DFT-PBE predicts that C15 YIr₂ (Fd3̄m, cubic) has a formation energy of -0.81 eV atom⁻¹. Measurements on it find a formation enthalpy of -0.6156 eV/atom (powder, direct synthesis calorimetry at 1473 K).
r2SCAN0 predicts that Ba₅(BO₃)₃F (Pnma, orthorhombic) has a calculated VBM–CBM gap of 6.71 eV. As measured, it has an optical gap of 5.3 eV (orthorhombic, Sr5(BO3)3F type, single crystal, 300 K, optical absorption).
revPBE+D3 predicts that B19 TiPt (Pmma, orthorhombic) has a volume of 14.8 A^3/atom. In experiments on TiPt (Pm-3m), the volume is 16.26 Å³/atom (diffraction).
DD-r2SCANH predicts that CaV₂O₆ (C2/m, monoclinic) (r2SCAN-optimized structure) has a calculated VBM–CBM gap of 5.70 eV.
revPBE+D3 predicts that PrNi₅ (P6/mmm, hexagonal) has a volume of 13.6 A^3/atom. Measurements on it find a volume of 14.17 Å³/atom (diffraction).
HSEsol gives paraelectric SbSI a C33 of 23.3 GPa, a C44 of 18.3 GPa and a C66 of 6.8 GPa.
r2SCAN+U gives huebnerite MnWO₄ a lattice parameter a of 4.824 Å, a b lattice parameter of 5.771 Å, a length of lattice vector c of 5.000 Å and a β of 91.10 deg. As measured, it has a = 4.823, b = 5.753, c = 4.992 Å (monoclinic wolframite, 1.5 K, diffraction, on the paper's own axes).
DFT-r2SCAN predicts that zinc-blende CuBr (based on the r²SCAN-rVV10 crystal structure) (remark: of the electrons alone, at long wavelengths) has an index of refraction (n) of 2.26 and a birefringence Δn of 0.000. As measured, it has a refractive index of 2.12 (printed as n_e).
revTPSS gives diamond (C) a volume of 5.6 A^3/atom. In experiments on C (Fd-3m), the volume is 5.67 Å³/atom (313 K, diffraction).
DFT-r2SCAN gives Ba₂V₂Te₂O₁₁ (P2₁/m, monoclinic) a volume of 16.3 A^3/atom. In experiments on it, the volume is 16.18 Å³/atom (293 K, diffraction).
vdW-DF3-opt2 predicts that beta-K₂CrO₄ has a lattice parameter a of 7.604 Å, a b lattice parameter of 5.824 Å and a length of lattice vector c of 10.293 Å. As measured, it has a = 5.92 Å (oP28, on the paper's own axes).
vdW-DF2 predicts that CuAlTe2 (I-42d) has a volume of 30.6 A^3/atom.